DFT results

formula, symmetry, case, method, result, expt.
hexagonal BaKSb, No. 194, -, mBEEF, calculated smallest direct gap 1.203 eV, -
monoclinic GaCdCuS3, No. 8, -, PET-OMAD-S (machine-learned potential), volume 20 Å³ per atom, -
Ag2Cu2TiTe4, I-42m, -, r²SCAN, volume 27 Å³ per atom, -
SnZrI5Cl, P1, -, r²SCAN, hole mass (harmonic mean over directions) 0.944 m_e; shear modulus (Hill average) 7.62 GPa; Young's modulus (Hill average) 19.00 GPa; highest zone-centre vibration of the computed cell 332.8 cm⁻¹; energy of mixing from SnZrCl6 and SnZrI6 in the R-3 structure 1.025 meV/atom; Poisson's ratio (Hill average) 0.247, -
L12 Pd3Pt, -, -1% (001) biaxial strain, EAM (force field), volume 15 Å³ per atom, -
Al2PSb, R3m, -3% biaxial strain in the (10-10) plane, r²SCAN, calculated smallest direct gap 0.613 eV, -
tetragonal In4YN5, No. 119, -, PBEsol, formation energy -0.3 eV per atom, -
triclinic AlGaMgSeSTe2, No. 1, -, r²SCAN, static dielectric constant 9, -
PtNiGeSi, Pmm2, -, r²SCAN, lowest optical phonon at the zone centre (negative if imaginary) 120.9 cm⁻¹, -
LaNi4Ge, Cmmm, -, r²SCAN, calculated band gap 0.0 eV, -
monoclinic germanium dioxide (GeO2), No. 15, -, r²SCAN, volume 13 Å³ per atom, GeO2 (P42/mnm): volume 9.23 Å³/atom (diffraction)
tetragonal MgB2GeN4, No. 121, at 16 gigapascals, PBEsol+D3(BJ)-ATM, volume 8 Å³ per atom, -
cubic Ta3Sb, No. 223, -, PBEsol, volume 18 Å³ per atom, volume 18.24 Å³/atom (diffraction)
BaSWO6, P3, -, PBEsol, calculated band gap 3.2 eV, -
monoclinic Ca5SrS6, No. 12, -, HSE06, calculated band gap 3.4 eV, -
Au2Ag3, R-3m, -, r²SCAN+rVV10, formation energy 0.0 eV per atom, -
orthorhombic ZnHg2BeTe4, No. 25, -, PBEsol, hole mass (harmonic mean over directions) 0.097 m_e; shear modulus (Hill average) 20.09 GPa; Young's modulus (Hill average) 52.86 GPa; Poisson's ratio (Hill average) 0.316; longitudinal speed of sound in a polycrystal 3.268 km/s, -
tetragonal Ru3Nb2Mo, No. 123, -, PET-OMat-S (machine-learned potential), bulk modulus 234 GPa, -
rhombohedral YScO2, No. 166, -, r²SCAN, formation energy -3.1 eV per atom, -
tetragonal GaHg2AgS4, No. 121, -1% (001) biaxial strain, HSE06, lowest optical phonon at the zone centre (negative if imaginary) 31.22 cm⁻¹, -
tetragonal AgRbCs4O2Te, No. 123, -, r²SCAN+D4, formation energy -1.1 eV per atom, -
orthorhombic InBiSrBaS5, No. 36, -, r²SCAN, formation energy -1.5 eV per atom, -
tetragonal Zn4HgS5, No. 82, -, HSE06, calculated band gap 2.6 eV, -
trigonal Sn3S2Se4, No. 156, uniaxial strain ε = +0.5% along [0001], rVV10, "energy relative to the unstrained cell 0.054 meV/atom; uniaxial stress, positive in tension 0.134 GPa", -